Benchmark for K3Ge2Nb3O13 (P-62m)

Density
- experiment: 4.19 g/cm³ (hexagonal, powder)
- calculated, r2SCAN meta-GGA: 4.3 g/cm³

Volume
- experiment: 14.14 Å³/atom (diffraction)
- calculated, r2SCAN meta-GGA: 13.77 Å³/atom